Calculated properties

crystal; space group; case; method; remark; result; experiment
Mg2ZnO3; C2/m; (001) surface, 5.7 Å film; DFT (PBEsol); -; computed band-gap energy 2.0 eV; -
Al3PAsSb; Imm2; (010) surface, 6.2 Å film; MACE-MPA-0 (machine-learned potential); -; E_surf 0.6 J/m2; -
Bi2O2Se; I4/mmm; neutral Bi monovacancy (V_Bi), 25-site supercell, all Δμ = 0 relative to the elemental phases; rev-vdW-DF2; -; E_form 4.5 eV; -
rutile MoO2; P42/mnm; (001) surface, 6.7 Å film; DFT (PBEsol); -; computed band-gap energy 0.0 eV; -
(001) Sn2GeSi surface; C2/m; hydrogen-terminated film, 15.0 Å thick; MACE-MPA-0 (machine-learned potential); -; excess energy per unit surface area vs. the bulk and free H2 molecules 0.672 J/m2; -
MnPtAs; F-43m; (110) surface, 4.2 Å film; DFT (PBE); -; work function 4.4 eV; -
tetradymite-type Sb2SeTe2; -; freestanding sheet, 3-layer stack; hybrid DFT (HSE06); -; computed band-gap energy 0.4 eV; bulk Sb2SeTe2 (R-3m): band gap = 0.34 eV (296 K, optical transmission)
(010) Hg3Zn2SeTe4 surface; Cm; 9.0 Å thick film; DFT (r2SCAN); -; CBM depth below vacuum 4.2 eV; -
Sc2CuAg intermetallic; Fm-3m; -; DFT (r2SCAN); doubtful: it includes the strain energy of another functional's geometry; enthalpy of mixing ΔH_mix from the Pm-3m end members ScAg and ScCu 23.80 meV/atom; -
HfGeO4; F222; -; PBE0@PBE; -; computed band-gap energy 5.1 eV; -
NbWS2Se2; P3m1; -; GFN1-xTB (tight binding); -; near-Fermi-level density of states (DOS, window half-width ≈ 0.4 eV) 0.527 states/eV per atom; -
indium gallium aluminum nitride In3Ga3Al2N8; Cm; -; r2SCAN+rVV10; -; hole eff. mass (directional harmonic avg.) 0.444 mₑ; -
titanium tin sulfide TiSnS4; Imma; (110) slab, 10.2 Å thick film; DFT (PBE); -; "average nearest-neighbor distance ⟨dNN⟩ 2.396 Å; film thickness measured between the outermost atomic centers 8.437 Å; minimum distance between any two atoms 2.290 Å"; -
Sn2Si2GeC3; Cm; -; DFT (PBE); -; computed band-gap energy 0.0 eV; -
In2GaAs3; P3m1; (11-20) surface, 4.2 Å film; DFT (PBEsol); -; "average nearest-neighbor distance ⟨dNN⟩ 2.504 Å; film thickness measured between the outermost atomic centers 2.798 Å; minimum distance between any two atoms 2.415 Å"; -
barium hafnium oxide Ba2HfO4; I4/mmm; (001) slab, 13.6 Å thick film; DFT (PBE); -; E_surf 0.5 J/m2; -